## TiWAl6 in P4/mmm, tetragonal, neutral Ti vacancy, 32-atom cell, μ_i = μ_i(pure element)
MACE-MPA-0 (machine-learned potential) results
ΔE_f: 2.72 eV

## B2 YZn in Pm-3m
WC results
average DOS within approximately ±0.4 eV of the Fermi level: 0.922 states/eV per atom

## InGaSe2, Pb substituting for In in a sheet, 1 in 9
hybrid DFT (HSE06) results
remark: doubtful
net magnetic moment of the simulation cell (spin only): 1 Bohr magnetons

## 1T-SnS2, 2D form, 2 layers thick
PBE+D3(BJ) results
cleavage energy E_cl: 0.34 J/m2

## Fe2CoNi2(110) slab in I4/mmm, tetragonal, 7.0 Å slab
DFT-PBE results
work function Φ: 4.34 eV

## rutile HfO2
PBE0@PBE results
theoretical lowest direct band-gap energy E_dir: 6.586 eV
experiment: HfO2 (monoclinic, P21/c): smallest direct gap 5.61 eV (powder, 300 K, diffuse reflectance)

## orthorhombic NiGe in Pnma, (100) surface, 10.6 Å film
DFT (LDA) results
average DOS within approximately ±0.2 eV of the Fermi level: 0.462 states/eV per atom

## 4H-ZnS
PBE0 results
theoretical widest DOS gap near the Fermi level E_F: 4.242 eV
theoretical gap between the highest occupied and lowest unoccupied levels: 4.242 eV
experiment: band gap 3.85 eV (4H)